formula	space group	experiment	functional	volume [A^3/atom]
BaInGaO4	Imma	-	PBEsol	15
AuBiTe3	Cmc21	-	r2SCAN	35
Mg3Au2Zn2	Cmmm, orthorhombic	-	PBEsol	17
TiNb3CN3	R3m, rhombohedral	-	PBEsol	10
Ba2AgAu4Sb3	P-4m2, tetragonal	-	PBEsol	25
Ca2MgAsBi	Cmc21, orthorhombic	-	HSE06	29
RbNa2AuO2	Pnnm, orthorhombic	volume 18.90 Å³/atom (diffraction)	r2SCAN	19
SrCoZnP	P4/nmm, tetragonal	-	PBEsol	19
ordered Li2Zn0.5Cd0.5GeS4	Amm2, orthorhombic	-	r2SCAN	20
Hf6AuAs2	P-62m, hexagonal	-	r2SCAN	20
NiAsO4	I41md, tetragonal	-	r2SCAN+rVV10	9
IrNi2Ge2Si	P4mm	-	LDA	13